Computed values

- ScInAlGaO6 [R3, No. 146], -2.25% biaxial strain in the (0001) plane: PBEsol energy relative to the unstrained cell 14.61 meV/atom
- WZ InP: PET-OMat-S (machine-learned potential) volume 26 Å³/atom; vs experiment: InP (F-43m): volume = 25.03 Å³/atom (diffraction)
- ordered Sn0.5Si0.5O2 [Cmmm, No. 65]: LDA mean electron effective mass 0.27 m_e
- LaB3C3 [R3m, No. 160]: PET-OMat-S (machine-learned potential) (remark: doubtful: it relaxed to a cell whose proportions differ from the given one's by over 8%; without LO-TO splitting) highest zone-center phonon frequency 1195 cm-1
- MnCoSn2 [Fm-3m, No. 225], -2.4% biaxial strain in the (111) plane: WC (remark: not the ground state) net magnetic moment 0.1 μB/atom
- K4ZnP2 [R-3m, No. 166]: PBE+D3 calculated smallest direct gap 1.117 eV
- HgFe2As4O14 [P-1, No. 2]: PBE+U largest spin moment on one atom 4.350 μB
- NaAgPdH4 [P4/nmm]: WC (remark: doubtful: it includes the strain energy of another functional's geometry) energy relative to the I-4m2 order -10.57 meV/atom